Computed values

Ti2HfCN2 (space group Imm2, #44) by r2SCAN → EPC constant λ 0.549, electron mean free path (EMFP) at 300 K 5.198 nm
CdSe (space group Fm-3m), +1% biaxial strain in the (001) plane by PBEsol → minimum optical phonon frequency ω_min at the Γ point (imaginary modes negative) 83.27 cm-1
KSnGaF6 (space group P312) by r2SCAN (remark: without LO-TO splitting) → maximum zone-center phonon frequency (no LO-TO splitting) 511 cm-1
Cu3Au-type Pd3Sn, biaxially strained by +3% in the (110) plane, cell otherwise fixed by r2SCAN → E_strained − E_unstrained 30.21 meV/atom, mean biaxial stress (tension positive) 9.216 GPa
NaAg3Cl3Br (space group P4/mmm, #123) by r2SCAN+D3(BJ)-ATM → ε(0) 10.4
pyrite-type ruthenium oxide by vdW-DF3-opt2 → V/N 9.5 Å^3/atom [experiment: RuO2 (P42/mnm): volume 10.45 Å³/atom (diffraction)]
Ca2GeTe2F2 (space group P-4m2, #115) by PBEsol+SOC → formation enthalpy -2.06 eV per atom
sulfur(IV) oxide (SO2) (space group P21, #4), under 3 GPa by vdW-DF-C09 → minimum optical phonon frequency ω_min at the Γ point (imaginary modes negative) 92.89 cm-1
ordered Cs0.5K0.5SbS0.5Se1.5 (space group P1, #1) by GAM → incompressibility 9 GPa
ordered W3Ge0.5Si0.5 (space group Pm-3, #200) by r2SCAN → density 16.60 g/cm3, mean nearest-neighbour (NN) spacing 2.532 Å, unit-cell parameter a 4.938 Å, average distance from the Ge site to its 12 nearest neighbors 2.763 Å
BaMgIn2Ge (space group Imm2, #44) by HSE06 → formation enthalpy -0.43 eV per atom
Li2SrI4 (space group C2/m, #12) by HSE06 → theoretical minimum direct band gap 5.064 eV
ordered Al1.5In0.5SiO5 (space group Pnn2, #34) by SevenNet-l3i5 (machine-learned potential) → V/N 11.9 Å^3/atom
plumbic chloride (PbCl4) (space group I-42m, #121), under 3 GPa by r2SCAN+D3(BJ) → minimum optical phonon frequency ω_min at the Γ point (imaginary modes negative) 65.94 cm-1
NiCuGe (space group Amm2) by SevenNet-l3i5 (machine-learned potential) → incompressibility 111 GPa
ordered Sn0.2Si0.4Ge0.4 (space group Cm, #8), under 1 GPa by PBEsol → V/N 23.3 Å^3/atom
lanthanum(III) sulfide (La2S3) (space group R-3c, #167) by PBEsol → minimum optical phonon frequency ω_min at the Γ point (imaginary modes negative) 67.67 cm-1, orientation-averaged phonon thermal conductivity at 300 K 2.754 W/m·K, phonon thermal conductivity perpendicular to the c-axis at 300 K 2.869 W/m·K, lattice thermal conductivity κL along c at 300 K 2.522 W/m·K, Tr(κL)/3 at 300 K with zero isotopic mass variance 2.756 W/m·K [experiment: La2S3 (phase not stated): thermal conductivity 2.3 W/(m K) (293 K); La2S3 (γ, Th3P4-defect structure, I-43d): thermal conductivity 2.3 W/(m K)]
LuInSe2 (space group R3m, #160), biaxial ε∥ = -1%, (0001) plane by PBEsol → V/N 25.9 Å^3/atom
Hf2ZrS4Te2 (space group P3m1) by rVV10 → formation enthalpy -1.38 eV per atom
YWN3 (space group R3c, #161), under 2.5 GPa by r2SCAN → minimum optical phonon frequency ω_min at the Γ point (imaginary modes negative) 125.0 cm-1, average high-frequency dielectric constant 11.08, mean long-wavelength refractive index 3.328
NbRu4Al3 (space group Pmmm, #47) by HSE06 (remark: doubtful: the k-mesh, or the interpolation on it, may be too coarse) → density of states N(E) averaged over approximately EF ± 0.2 eV 0.304 states/eV per atom
BiSe2S3F (space group P1, #1) by r2SCAN+D3(BJ) (remark: doubtful: the gap is so narrow that the bands may be inverted) → electron band mass 0.61 mₑ
AgCuCdGeSe2S2 (space group C2, #5) by HSE06 → V/N 23.2 Å^3/atom
Ag6CuNiIn4 (space group Cm, #8) by r2SCAN → incompressibility 90 GPa